Q: What does rev-vdW-DF2 give for Ta₃WMo₃ [R3m, rhombohedral] (-2.25% biaxial strain in the (0001) plane)?
A: The electronic density of states near the Fermi level (within about 0.4 eV) is 0.486 states/eV per atom.

Task: estimate the HSE06@PBE result for 2H-AuAlO₂ [P6₃/mmc, hexagonal].
Answer: theoretical E_gap 1.46 eV

Q: What does BLYP give for LaMnSi₂ [Cmcm, orthorhombic]?
A: The net spin moment is 0.45 μ_B/atom.
When it is measured, the saturation moment per atom is 0.45 μB (powder, 4.2 K, magnetisation extrapolated to infinite field).

Task: estimate the DFT (r2SCAN) result for a (100)-oriented surface of V₃B₄ [Immm, orthorhombic] (thickness t = 5.9 Å) (remark: doubtful: it includes the strain energy of another functional's geometry).
Answer: surface formation energy 3.91 J m⁻²